DFT results

Crystal  Symmetry  Method  Spin moment of U [μB]  measured
UN  Fm-3m  MS2  1.02  ordered moment 0.75 μB (rocksalt, for U, neutron diffraction)
U₃Si  I4/mcm  r2SCAN+rVV10  0.51  -